Computed values

According to r²SCAN, HoPdSn in P6̄2m has a V/N of 21.4 Å³/atom. In the lab, HoPdSn (Pnma) shows a volume of 21.37 Å³/atom (diffraction).
At the r2SCAN+rVV10 level, the (10-1) surface of Zn2O(SO4) in C2/m shows a surface energy per unit area of 0.62 J m-2.
According to r²SCAN, Cu₈In₇CrSe₈S₈(041) surface in C2 has a surface energy per unit area of 0.51 J m-2.
At the r²SCAN level, Zr2Fe3Ge in P63/mmc shows an elongation of the equilibrium crystal shape of 1, a flatness of the minimum-surface-energy crystal shape of 1.02, a largest {hkl} Wulff area fraction of 28 %, an area-weighted mean surface energy from the Wulff construction of 2.182 J m-2, a formation energy ΔEf for a 5 nm crystallite of -0.138 eV atom⁻¹ and an ECS sphericity of 0.98.
At the r²SCAN level, Hf15WO32 in P1 shows a computed bandgap energy of 1.89 eV.
At the the study of a defect (r2SCAN, against HSE06's band edges) level, interstitial P in Cu2CdSnSe3S in Cm shows a defect formation energy (DFE) with EF at the center of the band gap, under defect-favoring growth conditions of 2.17 eV and an energy to form the interstitial from its elemental reservoir at a mid-gap Fermi level of 2.04 eV.
According to GGA-PBEsol, Hf₂Ti₂N₃ in C2/m has a K0 of 230 GPa.
At the r²SCAN level, cubic ScB₁₂(100) surface shows a surface energy per unit area of 2.55 J m-2.